Calculated properties

Calculations on neutral antisite Nb on the Rh sublattice (Nb_Rh) in NbRhCu₄ (F4̄3m, no. 216) (24-atom supercell) with DFT (r2SCAN) yield a density of states within about 0.4 eV of the Fermi level of 0.654 states/eV per atom.
With LAK, we obtain for MnFePd₄Al₈ (P2/m, no. 10) a density of states within about 0.4 eV of the Fermi level of 0.336 states/eV per atom, a spin polarisation near the Fermi level of -12.63 % and a largest spin moment on one atom of 3.581 μB.
Calculations on the (112̄0) face of Ta₄C₂N (R3̄m, no. 166) (4.7 Å thin film) with DFT (LDA) (remark: doubtful: it includes the strain energy of another functional's geometry) yield a surface energy of 3.60 J/m².
With r²SCAN+D3(BJ), we obtain for In₆TeS₂Se₃ (Cm, no. 8) a formation energy of -0.65 eV per atom.
With DFT (r2SCAN), we obtain for a neutral Ag vacancy in AgIn4 (I4/mmm) (25-atom cell, Ag-rich) a formation energy of -0.08 eV.
With DFT (r2SCAN), we obtain for an As-on-Te substitution (As_Te) (5-fold site) in a sheet of InSbTe₂ (on 1 of 16 sublattice sites) a work function of 4.00 eV.
Calculations on a Sn-on-In substitution (Sn_In) (site 2 of 3) in BiIn₃Se₆ (P2₁/m, no. 11) (on 1 of 12 sublattice sites) with hybrid DFT (HSE06) (remark: doubtful: it includes the strain energy of another functional's geometry) yield a substitution energy of 1.02 eV.
With DFT (PBEsol), we obtain for MgLaIr₂Ge₂ (P3̄m1, no. 164) a volume of 18.6 Å³ per atom.
Calculations on a sheet of Ge2Sb2Se5 (P-3m1) (1 layer) with r²SCAN+rVV10 yield a mean distance to the nearest neighbour of 2.788 Å, a height between the outermost atoms of 13.34 Å and a lattice constant a of 3.989 Å.
In experiments on bulk Pb0.8Sn0.2S (alloy, Pnma), the band gap is 1.22 eV (295 K, diffuse reflectance). Calculations on the (112̄0) face of Pb₄SnS₅ (R3̄m, no. 166) (4.2 Å thin film) with DFT (PBEsol) yield a calculated band gap of 1.50 eV.
In experiments on undoped NiMoO4 (C2/m), the band gap is 2.0 eV. Calculations on a Re-on-Mo substitution (Re_Mo) (site 2 of 2) in alpha-NiMoO₄ (C2/m, no. 12) (on 1 of 4 sublattice sites) with DFT (PBEsol) yield a calculated widest gap near the Fermi level of 0.614 eV and a calculated gap between filled and empty levels of 0.000 eV.
With rev-vdW-DF2, we obtain for Sc₂SiBr₂ (C2/m, no. 12) a volume of 24.1 Å³ per atom.
With hybrid DFT (HSE06), we obtain for a Ca-on-Mg substitution (Ca_Mg) in beta-NaFeO2-type MgSiN₂ (on 1 of 8 sublattice sites) a lattice constant a of 5.282 Å, a lattice constant b of 6.539 Å, a lattice constant c of 5.012 Å, a mean distance from the doped site to its 4 nearest neighbours of 2.283 Å and a change in volume per atom of 2.349 %.
Calculations on a Rh-on-Fe substitution (Rh_Fe) in Ba₃NbFe₂O₉ (P3̄m1, no. 164) (on 1 of 4 sublattice sites) with WC yield a density of states within about 0.4 eV of the Fermi level of 0.244 states/eV per atom, a spin polarisation near the Fermi level of -32.61 %, a net spin moment of the cell of 13.57 μB and a largest spin moment on one atom of 3.772 μB.
With DFT (PBEsol), we obtain for the (100) surface of TiBi2 (Fddd) (7.2 Å film) a surface energy of 0.88 J/m².
Calculations on Hf₃Si₂ (P4/mbm, no. 127) with DFT (LDA) yield a density of states within about 0.2 eV of the Fermi level of 0.719 states/eV per atom.